Computed values

| Formula | Symmetry | System | Theory | Remark | Result | experiment |
|---|---|---|---|---|---|---|
| YAuInAl4 intermetallic | P4/mmm | - | r2SCAN+SOC | - | formation energy -0.36 eV/atom | - |
| HfSc3Ti4P4 (hafnium scandium titanium phosphide) | I4mm | - | r2SCAN+SOC | - | formation energy -1.25 eV/atom | - |
| NbRe4 intermetallic | I4/mmm | - | PBEsol | - | volume 15.2 Å³/atom | - |
| Y2ZrN3 (yttrium zirconium nitride) | I4/mmm | - | r2SCAN | - | lattice constant a 3.384 Å; lattice constant c 14.30 Å; density 6.306 g/cm³; mean distance to the nearest neighbour 2.317 Å | - |
| Pb3Zn2SeSTe3 | Cm | - | TM | doubtful: it includes the strain energy of another functional's geometry | formation energy -0.32 eV/atom | - |
| V4WRu intermetallic | Cmmm | - | PBEsol | - | density of states within about 0.2 eV of the Fermi level 0.500 states/eV per atom | - |
| scheelite SrWO4 | - | -0.75% axial strain in the [110] direction | HSE06 | - | computed band gap 6.06 eV | - |
| Pb2ZnS3 | Immm | - | r2SCAN | - | computed band gap 0.36 eV | - |
| Ba6GeO8 | Fm-3m | - | r2SCAN+rVV10 | doubtful: it includes the strain energy of another functional's geometry | formation energy -2.62 eV/atom | - |
| A15 Nb3Ir | - | (001) biaxial strain, ε = -0.5% | r2SCAN | - | volume 16.9 Å³/atom | unstrained Nb3Ir (Pm-3n): volume 16.89 Å³/atom (diffraction) |
| CoAuBi3 intermetallic | P2_1/m | (001) biaxial strain, ε = +1% | HISS+SOC | - | density of states within about 0.2 eV of the Fermi level 0.304 states/eV per atom | - |
| ZrTa2Nb2 | C2/m | - | HSE06 | - | lowest optical phonon at the zone centre (negative if imaginary) 37.48 cm⁻¹ | - |
| BaIrRhO6 (barium iridium rhodium oxide) | P312 | +1% axial strain in the [0001] direction | PBEsol | - | lowest optical phonon at the zone centre (negative if imaginary) 81.95 cm⁻¹ | - |
| RhNiCuSi (rhodium nickel copper silicide) | F-43m | - | r2SCAN | doubtful: a missing or small moment may come from starting with too little spin, or none | density of states within about 0.2 eV of the Fermi level 0.520 states/eV per atom; mean Fermi velocity 4.646 10⁵ m/s | - |
| Na2LiAgBe4Sb4 | C2/m | - | AK13 | - | electron effective mass 0.34 m_e | - |
| AlSb (aluminum antimonide) | Pa-3 | - | LDA | doubtful: it includes the strain energy of another functional's geometry | formation energy -0.07 eV/atom | AlSb (zincblende, F-43m): formation enthalpy -50.4 kJ/mol (298.15 K) |
| hexagonal MoP | - | (11-20) biaxial strain, ε = +2% | r2SCAN | - | strain normal to the (11-20) plane -1.404 % | - |
| ZnN6 (zinc nitride) | C2 | - | PET-OMat-S (machine-learned potential) | - | volume 15.4 Å³/atom | - |
| RbKNaP (rubidium potassium sodium phosphide) | F-43m | - | MACE-MPA-0 (machine-learned potential) | - | shear modulus (Hill average) 3.77 GPa; Young's modulus (Hill average) 10.70 GPa; elastic constant C11 32.90 GPa; elastic constant C12 16.47 GPa; elastic constant C44 2.10 GPa; Poisson's ratio (Hill average) 0.419 | - |
| Sr2CoZnO2Se2 | P3m1 | -1% axial strain in the [11-20] direction | r2SCAN+rVV10 | not the ground state | magnetic moment 0.38 μB/atom | - |
| Hf3N4 (hafnium nitride) | C2/m | (001) biaxial strain, ε = -2.25% | vdW-DF2 | - | computed band gap 0.99 eV | unstrained Hf3N4 (I-43d): band gap 2.05 eV (soft X-ray absorption and emission spectroscopy) |
| MnCoPtAl intermetallic | F-43m | - | LDA | - | magnetic moment 1.22 μB/atom | - |
| Rb2K2Sr3CaBi4 | Fmm2 | - | r2SCAN+D3(BJ) | - | volume 44.7 Å³/atom | - |
| Cu2SnS3 (copper tin sulfide) | Imm2 | pressure: 12 GPa | r2SCAN | - | lowest optical phonon at the zone centre (negative if imaginary) 48.45 cm⁻¹ | - |
| Y3NiZn2Al3 intermetallic | P-62m | - | PBEsol | - | volume 19.0 Å³/atom | - |
| LaZnGe (lanthanum zinc germanide) | P6/mmm | - | MS2 | - | volume 22.6 Å³/atom | - |
| delafossite RhPdO2 | - | - | r2SCAN | - | volume 12.0 Å³/atom | - |
| trigonal Se | P3_121 | (11-20) biaxial strain, ε = -0.8% | r2SCAN+D3(BJ) | - | volume 26.9 Å³/atom | unstrained Se (P3221): volume 27.10 Å³/atom (diffraction) |
| RbPbIrH6 (rubidium lead iridium hydride) | P3m1 | constrained to the CsPbIrH6 lattice | r2SCAN | - | mean distance to the nearest neighbour 1.892 Å; mean distance from the Rb site to its 9 nearest neighbours 3.021 Å | - |
| ScAlO3 (scandium aluminum oxide) | P2_1/m | - | TASK | - | electron effective mass 3.15 m_e | - |
| Mg2Cd2Zn2Te5S | C2 | - | r2SCAN+D4 | - | hole mass (harmonic mean over directions) 0.342 m_e | - |
| orthorhombic ZnSiN2 | Pna21 | -1% biaxial strain in the (001) plane | PBEsol | - | energy relative to the unstrained cell 3.005 meV/atom; mean in-plane stress, positive in tension -4.767 GPa | - |